PBEsol gives orthorhombic ordered ScP0.25Sb0.75 [Cmmm] a volume of 22.8 A^3/atom.
rVV10 predicts that hexagonal GaB2 [P6/mmm] has a volume of 9.8 A^3/atom.
PBEsol predicts that orthorhombic AlHf2Si2 [Immm] (-0.8% biaxial strain in the (010) plane) has a volume of 16.3 A^3/atom.
GFN1-xTB (tight binding) gives rhombohedral AlGa2BAs4 [R3m] a volume of 20.7 A^3/atom.
SevenNet-0 (machine-learned potential) predicts that KHCl2 [I4/mcm] has a volume of 24.1 A^3/atom.
GFN1-xTB (tight binding) predicts that cubic Ga4ZnMgO8 [F-43m] has a volume of 11.3 A^3/atom.
PBEsol gives orthorhombic KIO3 [Pmn21] a volume of 17.1 A^3/atom. Experimentally, KIO3 (P1) has a volume of 17.78 Å³/atom (diffraction).
PBEsol predicts that monoclinic CdBeMg4Te6 [Cm] has a volume of 31.3 A^3/atom.